As measured, Y2Al3Si2 (C2/m) has a volume of 19.11 Å³/atom (293 K, diffraction).
Task: estimate the MACE-MPA-0 (machine-learned potential) result for Y$_2$Al$_3$Si$_2$ (C2/m).
Answer: V/N 19 A^3/atom

Task: estimate the GGA-PBEsol result for L12 FePd$_3$ (Pm$\bar{3}$m).
Answer: V/N 14 A^3/atom

Task: estimate the HSE result for Ba$_3$Sr$_3$La$_2$In$_8$ (I4/mmm).
Answer: V/N 35 A^3/atom

Q: What does GGA-PBEsol give for Ca$_8$Cu$_3$Ni (Pm)?
A: The V/N is 29 A^3/atom.

Task: estimate the r²SCAN result for CaBiS$_2$Br (C2/m).
Answer: V/N 28 A^3/atom

Task: estimate the r²SCAN result for CaCoGa4 (Pmma).
Answer: V/N 17 A^3/atom

Q: What does GGA-PBEsol give for BaCdCr$_2$O$_8$ (I$\bar{4}$m2)?
A: The V/N is 15 A^3/atom.

Q: What does r²SCAN give for Sr$_3$Lu$_4$O$_9$ (R32)?
A: The V/N is 15 A^3/atom.

Task: estimate the GGA-PBEsol result for tantalum dioxyfluoride (TaO$_2$F) (Imma).
Answer: V/N 15 A^3/atom

Task: estimate the r²SCAN result for YAuAgIn (F$\bar{4}$3m).
Answer: V/N 21 A^3/atom

Task: estimate the GGA-PBEsol result for IrCu (C2/m).
Answer: V/N 13 A^3/atom

Task: estimate the r²SCAN result for Mg$_3$SiTe (Pm$\bar{3}$m).
Answer: V/N 25 A^3/atom

Task: estimate the HSE result for Nb$_3$AgHg (Fmm2).
Answer: V/N 18 A^3/atom

Q: What does PET-MAD-S 1.6 (machine-learned potential) give for BaGaBi (P3m1)?
A: The V/N is 34 A^3/atom.

Q: What does r²SCAN give for NbVW$_2$Si$_2$C$_6$ (Cm)?
A: The V/N is 12 A^3/atom.

Q: What does HSE give for Ba$_2$HfZrF$_{12}$ (C222)?
A: The V/N is 15 A^3/atom.

Task: estimate the GGA-PBEsol result for Mg$_5$STe$_2$Se$_2$ (Cm).
Answer: V/N 28 A^3/atom

Q: What does GGA-PBEsol give for ScTiPd$_6$ (P4/mmm)?
A: The V/N is 15 A^3/atom.

Q: What does r²SCAN give for MgHfZn (P4/nmm)?
A: The V/N is 19 A^3/atom.

Task: estimate the HSE result for Ag$_4$Al$_3$GaTe$_8$ (P1).
Answer: V/N 30 A^3/atom

In experiments on Nb3Au2 (I4/mmm), the volume is 17.34 Å³/atom (diffraction).
Task: estimate the GGA-PBEsol result for Nb$_3$Au$_2$ (I4/mmm).
Answer: V/N 17 A^3/atom

Q: What does GGA-PBEsol give for MgHgZn$_2$Te$_2$Se$_2$ (P1)?
A: The V/N is 28 A^3/atom.

Task: estimate the r²SCAN result for CsTl$_2$NbTeSe$_3$ (Cm).
Answer: V/N 36 A^3/atom

When VRh3 (Pm-3m) is measured, the volume is 13.66 Å³/atom (diffraction).
Q: What does SevenNet-0 (machine-learned potential) give for L12 VRh$_3$?
A: The V/N is 14 A^3/atom.

Q: What does PET-MAD-S 1.6+D3(BJ) (machine-learned potential) give for Sb$_4$Se$_4$TeS (C2/m)?
A: The V/N is 28 A^3/atom.

Q: What does GGA-PBEsol give for Sn$_4$Cd$_2$Te$_3$S$_3$ (Amm2)?
A: The V/N is 26 A^3/atom.

Q: What does HSE give for SrCa$_3$Au$_2$O$_4$Cl$_2$ (Pm)?
A: The V/N is 20 A^3/atom.

Task: estimate the GGA-PBEsol result for PtCu$_3$Al$_4$ (Im$\bar{3}$m).
Answer: V/N 13 A^3/atom

Q: What does GGA-PBEsol give for Co$_2$Pt$_2$Ni$_3$ (I4/mmm)?
A: The V/N is 12 A^3/atom.

Q: What does GGA-PBEsol give for CrIr$_3$Ru$_2$ (Amm2)?
A: The V/N is 13 A^3/atom.

Task: estimate the DFT-LDA result for Zn$_4$Cu$_3$Ag (R$\bar{3}$m).
Answer: V/N 13 A^3/atom

Task: estimate the PET-MAD-S 1.6+D3(BJ) (machine-learned potential) result for Cu$_2$CdSnTe$_4$ (Fmm2).
Answer: V/N 30 A^3/atom